Calculated properties

Compound, Symmetry, System, Functional, Volume [Å³ per atom], observed
TaNbC, "P3m1, #156", uniaxial strain ε = +1.5% along [0001], PET-OMAD-S (machine-learned potential), 13.8, -
TiSi2O6, "C2, #5", -, PET-MAD-S 1.6 (machine-learned potential), 14.5, -
Nb6BiSb, "Pm-3, #200", -1.5% equibiaxial strain in (001), PET-OMAD-S (machine-learned potential), 18.0, -
cubic PbTiO3, Pm-3m, -, PBEsol, 12.1, "PbTiO3 (P4mm): volume = 12.66 Å³/atom (90 K, diffraction)"